Calculated properties

We ran SCAN on ordered GaAs0.25P0.25Sb0.5 in I-4 and found that its theoretical VBM–CBM gap is 0.5 eV.
When ScLaPt2Al2 in P-3m1 (at 8 GPa) is calculated with r2SCAN+SOC, the volume is 19 Å^3/atom.
When AgScSrSe3 in Cmcm is calculated with r2SCAN meta-GGA (remark: without LO-TO splitting), the highest Γ-point phonon frequency is 235 cm⁻¹.
We ran HSE06 hybrid DFT on Al4BAs3Sb2 in Cm and found that its volume is 23 Å^3/atom.
We ran DFT (PBEsol) on Ge2Si in Fm-3m and found that its formation enthalpy is 0.3 eV per atom.
When PbSiTe3 in P-31m is calculated with r2SCAN+rVV10+SOC, the average DOS within approximately ±0.4 eV of the Fermi level is 0.467 states/eV per atom.
We ran HISS on AlPdMg5 in P4/mmm and found that its elastic stiffness c33 is 78.40 GPa, its elastic stiffness c44 is 41.06 GPa, its Hill-averaged Poisson ratio is 0.240, its longitudinal acoustic velocity (polycrystalline average) is 5.752 km/s, its speed of sound (shear waves, polycrystal) is 3.364 km/s and its ΘD (elastic) is 405.2 K.
We ran DFT (PBEsol) on RuSrTeO6 in P312 (at 10 GPa) and found that its lowest zone-center optical phonon frequency (negative if imaginary) is 121.2 cm⁻¹.
We ran DFT-LDA on Ga2Zn2Y in I4/mmm (at 4.5 GPa) and found that its lowest zone-center optical phonon frequency (negative if imaginary) is 93.62 cm⁻¹.
We ran r2SCAN meta-GGA on Hf6VMoSi4 in C2/m and found that its volume is 17 Å^3/atom.
When AlNi2AgO4 in I-42m (+1.2% biaxial strain in the (110) plane) is calculated with r2SCAN meta-GGA, the total magnetic moment per atom is 0.5 Bohr magnetons per atom.
We ran WC on WCdBa2O6 in I4/m (at 6 GPa) and found that its theoretical minimum direct band gap is 3.375 eV.
When PbTl2HgBr4 in C2/m is calculated with HSE06 hybrid DFT, the theoretical minimum direct band gap is 3.154 eV.
We ran DFT (PBEsol) on β1-AlCu3 in Fm-3m (+2% biaxial strain in the (111) plane) and found that its lowest zone-center optical phonon frequency (negative if imaginary) is 141.8 cm⁻¹.
When BiFeV in P6_3/mmc is calculated with DFT (PBEsol), the compression modulus is 140 GPa.
We ran r2SCAN+D3(BJ) on Ag2TeF6 in R-3 and found that its lowest zone-center optical phonon frequency (negative if imaginary) is -184.4 cm⁻¹.
We ran rVV10 on RuNa2Br6 in R-3 and found that its lowest zone-center optical phonon frequency (negative if imaginary) is 35.73 cm⁻¹.
When SrRhGeSi2 in I4mm is calculated with PET-OMat-S (machine-learned potential), the compression modulus is 87 GPa.
We ran optB88-vdW on AuRbS in Cmcm and found that its volume is 30 Å^3/atom. In experiments on it, the volume is 29.63 Å³/atom (diffraction).
We ran HSE06 hybrid DFT on Cu2SrO2 in I4_1/amd and found that its theoretical minimum direct band gap is 3.188 eV. When it is measured, the optical gap is 3.3 eV (tetragonal, direct, approximate).
When B5PAsSb3 in R3m is calculated with r2SCAN meta-GGA, the lowest zone-center optical phonon frequency (negative if imaginary) is 72.59 cm⁻¹.
When Ga3AgSc2 in Pmm2 is calculated with HSE06 hybrid DFT, the ΘD (elastic) is 390.2 K.
When NiCoPdPt in Imma is calculated with HSE06 hybrid DFT, the total magnetic moment per atom is 1.1 Bohr magnetons per atom.
When InCuTi4N2 in P-6m2 is calculated with DFT-LDA, the volume is 13 Å^3/atom.